We ran PW91 on PdCd3 (space group Pm-3m) (+3% uniaxial strain along [001]) and found that its volume is 19.4 Å³ per atom.
When Hg2GeSe4 (I-4) is measured, the volume is 25.93 Å³/atom (diffraction). We ran PET-OMAD-S (machine-learned potential) on Hg2GeSe4 (space group I-4) and found that its volume is 26.0 Å³ per atom.
As measured, LaAlO3 (Pm-3m) has a volume of 11.11 Å³/atom (diffraction). When cubic LaAlO3 (space group Pm-3m) is calculated with SevenNet-l3i5 (machine-learned potential), the volume is 11.1 Å³ per atom.
Experimentally, SiP2 (Pa-3) has a volume of 15.36 Å³/atom (diffraction). We ran PET-OMAD-S (machine-learned potential) on pyrite-type SiP2 (space group Pa-3) and found that its volume is 15.3 Å³ per atom.